We ran r²SCAN on tetragonal Cu2BeGeSe4 (No. 82) and found that its energy of formation is -0.5 eV per atom. We ran r²SCAN on trigonal Ni4SiTe7 (No. 156) and found that its energy of formation is -0.2 eV per atom. We ran HSE06 on Ti7Ge16OsO48 (P2) and found that its energy of formation is -2.1 eV per atom. We ran r²SCAN on hexagonal Nb2Fe3Co9P7 (No. 174) and found that its energy of formation is -0.6 eV per atom. When AcTh3Ru4 (P21/m) is calculated with r²SCAN, the energy of formation is -0.4 eV per atom. When orthorhombic Y2SiO4Se (No. 57) is calculated with HSE06, the energy of formation is -3.2 eV per atom. When Na3AuGe5 (P-62m) is calculated with r²SCAN+rVV10, the energy of formation is -0.1 eV per atom. We ran r²SCAN+rVV10 on Hf2SiAs3 (P-4m2) and found that its energy of formation is -0.8 eV per atom. We ran r²SCAN+rVV10 on SnS (P2/c) and found that its energy of formation is -0.5 eV per atom. As measured, SnS (Pnma) has a formation enthalpy of -100 kJ/mol. We ran r²SCAN+rVV10 on trigonal Zr4TeSe7 (No. 156) and found that its energy of formation is -1.5 eV per atom. When tetragonal NiPdSi (No. 129) is calculated with r²SCAN, the energy of formation is -0.5 eV per atom. We ran r²SCAN on Ta13O33 (P2/m) and found that its energy of formation is -3.0 eV per atom. We ran r²SCAN+rVV10 on tetragonal BaGeB2O6 (No. 87) and found that its energy of formation is -2.6 eV per atom. We ran r²SCANh on tetragonal MgSnP2 (No. 122) and found that its energy of formation is -0.4 eV per atom. We ran r²SCAN+rVV10 on triclinic BiSb4(N2)(N3)11 (No. 1) and found that its energy of formation is 0.6 eV per atom. When trigonal thallous tungstate (No. 164) is calculated with r²SCAN+rVV10, the energy of formation is -1.8 eV per atom. When Tl2WO4 (phase not stated) is measured, the formation enthalpy is -1159 kJ/mol (298 K). When orthorhombic ZrGaAl (No. 65) is calculated with r²SCAN, the energy of formation is -0.6 eV per atom. When CuGa2TaN4 (Pmn21) is calculated with r²SCAN, the energy of formation is -0.6 eV per atom. When monoclinic NiSe2O7 (No. 15) is calculated with r²SCAN+U+rVV10, the energy of formation is -0.8 eV per atom. We ran r²SCAN on cubic Li3Y3Te2O12 (No. 230) and found that its energy of formation is -2.6 eV per atom. We ran r²SCAN+rVV10 on tetragonal CaMnSi (No. 129) and found that its energy of formation is -0.5 eV per atom. When monoclinic Nd6IrTe5 (No. 12) is calculated with r²SCAN+rVV10, the energy of formation is -1.6 eV per atom. We ran r²SCAN on orthorhombic Sc4HfSiO4(AsO4)4 (No. 74) and found that its energy of formation is -2.7 eV per atom. When Zr3CuBe5 (P-62m) is calculated with MS2, the energy of formation is -0.2 eV per atom. We ran r²SCAN on beta-calcium orthosilicate (No. 14) and found that its energy of formation is -3.3 eV per atom. When it is measured, the formation enthalpy is -3.368 eV/atom (β, 298 K). When monoclinic Ge12Sb (No. 12) is calculated with r²SCAN+rVV10, the energy of formation is 0.1 eV per atom. We ran r²SCAN on triclinic Li7MgCd4GaGe3O16 (No. 1) and found that its energy of formation is -2.0 eV per atom. When trigonal Hg2Ti4N3 (No. 164) is calculated with r²SCAN, the energy of formation is -1.3 eV per atom. We ran r²SCAN+rVV10 on orthorhombic CuAsSe (No. 60) and found that its energy of formation is -0.2 eV per atom. When Ti4Ir2O (Fd-3m) (no spin) is calculated with r²SCAN, the energy of formation is -1.4 eV per atom. We ran r²SCAN+rVV10 on tetragonal Li2CuSbSe4 (No. 121) and found that its energy of formation is -0.6 eV per atom. When PtInTe (R-3m) is calculated with r²SCAN+rVV10, the energy of formation is -0.4 eV per atom.